DFT results

Calculations on Bi2Se2Te in R3m with HSE06+D3 yield a calculated energy gap of 0.83 eV. In the lab, Bi2Se2Te (alloy, R-3m) shows a band gap of 0.25 eV (ARPES at 10-80 K).
Calculations on the (100) surface plane of CoNbGe2 in P4/nmm (5.5 Å slab) with HSE06 hybrid DFT yield a calculated energy gap of 0.00 eV.
With r2SCAN meta-GGA, we obtain for the (100) surface plane of NpAl4 in Imma (4.4 Å slab) (remark: not the ground state) a calculated energy gap of 0.00 eV.
Calculations on BaGdO2 in C2/m with HSE06 hybrid DFT yield a calculated energy gap of 0.00 eV.
Calculations on Rb2NaHgF6 in I4/m with HSE06 hybrid DFT yield a calculated energy gap of 0.00 eV.
With HSE06 hybrid DFT, we obtain for the (10-11) surface plane of SrMg2As2 in P-3m1 (10.1 Å slab) a calculated energy gap of 2.11 eV.
Calculations on the (10-10) surface of PdSn in P63/mmc (14.1 Å film) with HISS yield a calculated energy gap of 0.00 eV. Measurements on bulk PdSn (B31, Pnma) find a band gap of 0 eV (a metal, no gap).
Calculations on Zr2Ti2Fe2As3 in Amm2 with v2-sregTM yield a calculated energy gap of 0.00 eV.
With HSE06 hybrid DFT, we obtain for the (001) surface of V2NiSi2 in C2/m (7.6 Å film) a calculated energy gap of 0.00 eV.
With HSE06 hybrid DFT, we obtain for a (101)-cut slab of NiAu2Zn3 (with a thickness of about 9 Å, orientation given in the ordered crystal's own axes) a calculated energy gap of 0.00 eV.
With r²SCAN+SOC, we obtain for the (10-10) surface plane of Sc3Rh2In3 in P-62m (12.8 Å slab) a calculated energy gap of 0.00 eV.
Calculations on the (11-20) surface plane of WCuAl in P3_112 (8.8 Å slab) with HISS yield a calculated energy gap of 0.00 eV.